orthorhombic MoF6: calculated and measured properties

### Density
| source | value | notes |
|---|---|---|
| expt. | 3.393 g/cm³ | orthorhombic, 173.83 K |
| expt. | 3.519 g/cm³ | orthorhombic, 77.16 K |
| r²SCAN+U+rVV10 | 3.72 g/cm³ | calculated |
| r²SCAN+rVV10 | 3.72 g/cm³ | calculated |

### Volume
| source | value | notes |
|---|---|---|
| expt. | 14.16 Å³/atom | diffraction |
| expt. | 14.84 Å³/atom | diffraction |
| expt. | 14.21 Å³/atom | diffraction |
| rev-vdW-DF2 | 14.63 Å³/atom | calculated |
| r²SCAN+U+rVV10 | 13.4 Å³/atom | calculated |
| r²SCAN+rVV10 | 13.38 Å³/atom | calculated |
| PET-OMat-S+D3(BJ) (machine-learned potential) | 14.89 Å³/atom | calculated |